{"formula": "scheelite HfGeO₄", "case": "+2.4% equibiaxial strain in (110), other strain components zero", "xc": "PET-OMAD-S (machine-learned potential)", "energy difference ΔE with respect to the unstrained lattice [meV atom⁻¹]": 17.42, "average in-plane stress (σ_xx + σ_yy)/2 (tensile > 0) [GPa]": 10.68}
{"formula": "La2Ni4P3", "sg": "I-4m2", "xc": "PBEsol", "lowest ω_opt(Γ) (< 0 if imaginary) [cm^-1]": 85.26}
{"formula": "orthorhombic Be₂SbN₃", "sg": "Cmc2₁", "xc": "HSE06", "remark": "doubtful: two programs disagree under PBEsol", "avg. NN distance at the Sb site (4 neighbors) [angstrom]": 1.991}
{"formula": "rhombohedral CrLaS₃", "sg": "R-3", "xc": "r2SCAN", "formation energy per atom [eV atom⁻¹]": -1.72}
{"formula": "hexagonal WSe₂", "sg": "P-6m2", "case": "at a pressure of 1 GPa", "xc": "LDA", "hole conductivity effective mass (directional harmonic mean) [m0]": 0.834, "experiment": "WSe2 (1H monolayer, P63/mmc): hole mass = 0.42 m_e (monolayer, doped, scanning SET compressibility)"}
{"formula": "orthorhombic CuLuBaS₃", "sg": "Cmcm", "xc": "WC", "median optical excitation energy [eV]": 5.266}
{"formula": "tetragonal Al₄FeCr₃", "sg": "P4/mmm", "xc": "r2SCAN+rVV10", "remark": "not the ground state", "reflectivity at 589 nm [%]": 48.31, "589 nm refractive index": 3.482, "k at 589 nm": 2.619, "193 nm refractive index": 2.378, "k at 193 nm": 2.001}
{"formula": "trigonal GaSnAgF₆", "sg": "P3", "case": "-0.75% biaxial strain parallel to (0001)", "xc": "r2SCAN+rVV10", "energy difference ΔE with respect to the unstrained lattice [meV atom⁻¹]": 0.846, "average in-plane stress (σ_xx + σ_yy)/2 (tensile > 0) [GPa]": -0.933}
{"formula": "orthorhombic FeNi₃", "sg": "Pmmm", "xc": "r2SCAN-L", "density of states within about 0.2 eV of the Fermi energy [states/eV per atom]": 0.905, "Fermi velocity averaged over the Fermi surface [10⁵ m/s]": 3.010, "spin polarization around the Fermi energy [%]": -67.63, "maximum local spin moment [μB]": 2.824, "structural energy difference relative to the Pm-3m form [meV atom⁻¹]": 35.47, "experiment": "FeNi3 (Pm-3m): ordered moment = 2.75 μB (for Fe, neutron diffraction)"}
{"formula": "Y2Co6Al3B", "sg": "P-6m2", "xc": "LDA", "remark": "doubtful: it includes the strain energy of another functional's geometry", "formation energy per atom [eV atom⁻¹]": -0.41}
{"formula": "cotunnite-type CdF₂", "case": "+3% biaxial strain parallel to (010)", "xc": "SevenNet-l3i5+D3(BJ) (machine-learned potential)", "energy difference ΔE with respect to the unstrained lattice [meV atom⁻¹]": 8.574, "average in-plane stress (σ_xx + σ_yy)/2 (tensile > 0) [GPa]": 3.599}
{"formula": "hexagonal InAs", "sg": "P6₃/mmc", "xc": "optB88-vdW", "density of states within about 0.2 eV of the Fermi energy [states/eV per atom]": 0.409, "Fermi velocity averaged over the Fermi surface [10⁵ m/s]": 7.454}
{"formula": "tetragonal Pt₅Pd₄Fe₄", "sg": "I4/m", "xc": "PET-OMat-S (machine-learned potential)", "Voigt–Reuss–Hill shear modulus [GPa]": 65.19, "VRH Young's modulus [GPa]": 175.0, "single-crystal elastic constant C11 [GPa]": 247.1, "single-crystal elastic constant C12 [GPa]": 164.6, "single-crystal elastic constant C13 [GPa]": 155.1, "single-crystal elastic constant C33 [GPa]": 227.7}
{"formula": "SiGe", "sg": "Pnnm", "case": "on the lattice of SiSn", "xc": "r2SCAN", "remark": "doubtful", "VRH Poisson's ratio": -0.101}
{"formula": "orthorhombic Sn₂ZrHf₅Ge", "sg": "Amm2", "case": "+1.2% uniaxial strain parallel to [010]", "xc": "r2SCAN", "d_max from Zr to its first coordination shell [angstrom]": 3.312, "mean lateral strain ε_lat [%]": -0.366}
{"formula": "triclinic Cu₁₃Pd₂", "sg": "P-1", "xc": "HISS", "calculated band gap [eV]": 0.00}
{"formula": "rhombohedral In₂BaO₄", "sg": "R-3m", "xc": "r2SCAN+rVV10", "formation energy per atom [eV atom⁻¹]": -2.10}
{"formula": "trigonal In₆N₄PAs", "sg": "P3m1", "case": "-1% biaxial strain parallel to (0001)", "xc": "PET-OMAD-S (machine-learned potential)", "mean atomic volume [Å^3/atom]": 18.6}
{"formula": "tetragonal MnCaSb₂", "sg": "P4/nmm", "case": "+1.5% biaxial strain parallel to (001)", "xc": "TASK", "net magnetization [Bohr magnetons per atom]": 0.00}
{"formula": "rhombohedral InSc₂Se", "sg": "R3m", "xc": "rSCAN", "remark": "doubtful: it includes the strain energy of another functional's geometry", "formation energy per atom [eV atom⁻¹]": -1.10}
{"formula": "orthorhombic SnZrPb₂O₆", "sg": "Pmm2", "case": "+2% biaxial strain parallel to (001)", "xc": "r2SCAN", "calculated band gap [eV]": 3.13}
{"formula": "triclinic Ti₃ZrB₂", "sg": "P-1", "xc": "r2SCAN", "formation energy per atom [eV atom⁻¹]": -0.54}
{"formula": "Sc3Sb2Se", "sg": "Immm", "xc": "SG4", "density of states within about 0.2 eV of the Fermi energy [states/eV per atom]": 0.369}
{"formula": "trigonal In₂SeS", "sg": "P-3m1", "xc": "HSE06@PBE", "calculated minimum direct band gap [eV]": 1.315}